Q: What does LDA give for fcc Ir (space group Fm-3m)?
A: The elastic stiffness c44 is 294.6 GPa, the isotropic Poisson ratio (VRH) is 0.242, the isotropic aggregate V$_P$ is 5.675 km/s, the speed of sound (shear waves, polycrystal) is 3.311 km/s and the θ$_D$ from elastic constants is 455.1 K.
In the lab, it shows a C44 of 262 GPa (fcc), a Poisson's ratio of 0.262 (fcc, 298 K, annealed), a longitudinal speed of sound of 5.38 km/s (298 K), a transverse speed of sound of 3050 m/s (fcc) and a Debye temperature of 420 K (calorimetric, fit of specific heat).